Computed values

FeRuO4 (P21/c) was studied in r2SCAN+U and HSE06, where its ε_inf equals 9.68, its ε_ion equals 31.2, its refraction index equals 3.11, its refractive index anisotropy (Δn) equals 0.042, its reflectivity below the band gap equals 0.264 and its electronic part of the polarisability (αel) equals 11.2 Å³ per formula unit.
Sr₂ZrTiO₆ (I4/m, no. 87) was studied in DFT (r2SCAN) (remark: has imaginary modes), where its ε_inf equals 4.84, its ε_ion equals 69.7, its refraction index equals 2.20, its refractive index anisotropy (Δn) equals 0.014, its reflectivity below the band gap equals 0.141 and its electronic part of the polarisability (αel) equals 17.3 Å³ per formula unit.
BaDy₂NiO₅ (Immm, no. 71) was studied in r2SCAN+U and HSE06, where its ε_inf equals 4.13, its ε_ion equals 17.3, its refraction index equals 2.03, its refractive index anisotropy (Δn) equals 0.035, its reflectivity below the band gap equals 0.116 and its electronic part of the polarisability (αel) equals 15.0 Å³ per formula unit.
Ba2Sr2P2O (I4/mmm) was studied in hybrid DFT (HSE06), where its ε_inf equals 6.51, its refraction index equals 2.55, its refractive index anisotropy (Δn) equals 0.138, its reflectivity below the band gap equals 0.191 and its electronic part of the polarisability (αel) equals 30.4 Å³ per formula unit.
GaAlP2 (I-42d) was studied in DFT (r2SCAN), where its ε_inf equals 8.29, its ε_ion equals 2.13, its refraction index equals 2.88, its refractive index anisotropy (Δn) equals 0.000, its reflectivity below the band gap equals 0.235 and its electronic part of the polarisability (αel) equals 13.8 Å³ per formula unit.
Within DFT (r2SCAN), germanium monosulfide (GeS) (P2₁2₁2₁, no. 19) is found to have an ε_inf of 9.06, an ε_ion of 8.13, a refraction index of 3.01, a refractive index anisotropy (Δn) of 0.053, a reflectivity below the band gap of 0.251 and an electronic part of the polarisability (αel) of 8.06 Å³ per formula unit. Measurements on GeS (Pnma) find an electronic permittivity of 14.8 (along c) and a refractive index of 3.267 (at 589 nm).
Within hybrid DFT (HSE06), YbClF (P4/nmm, no. 129) is found to have an ε_inf of 3.22, a refraction index of 1.79, a refractive index anisotropy (Δn) of 0.045, a reflectivity below the band gap of 0.081 and an electronic part of the polarisability (αel) of 5.23 Å³ per formula unit.
ZrGe2O6 (C2/c) was studied in hybrid DFT (HSE06), where its ε_inf equals 3.09, its refraction index equals 1.76, its refractive index anisotropy (Δn) equals 0.057, its reflectivity below the band gap equals 0.075 and its electronic part of the polarisability (αel) equals 12.5 Å³ per formula unit.
Within hybrid DFT (HSE06), silver orthotellurate (Ag₆TeO₆) (R3̄, no. 148) is found to have an ε_inf of 5.24, a refraction index of 2.29, a refractive index anisotropy (Δn) of 0.029, a reflectivity below the band gap of 0.154 and an electronic part of the polarisability (αel) of 26.0 Å³ per formula unit.
Within DFT (r2SCAN), Ba₃CaF₈ (I4/mmm, no. 139) is found to have an ε_inf of 2.27, an ε_ion of 5.99, a refraction index of 1.51, a refractive index anisotropy (Δn) of 0.001, a reflectivity below the band gap of 0.041 and an electronic part of the polarisability (αel) of 15.4 Å³ per formula unit.
Within hybrid DFT (HSE06), K2FeP2S6 (P21/c) is found to have an ε_inf of 4.00, a refraction index of 2.00, a refractive index anisotropy (Δn) of 0.333, a reflectivity below the band gap of 0.111 and an electronic part of the polarisability (αel) of 32.3 Å³ per formula unit.
rhodium(III) bromide (RhBr₃) (C2/m, no. 12) was studied in hybrid DFT (HSE06), where its ε_inf equals 5.43, its refraction index equals 2.33, its refractive index anisotropy (Δn) equals 0.408, its reflectivity below the band gap equals 0.160 and its electronic part of the polarisability (αel) equals 14.7 Å³ per formula unit.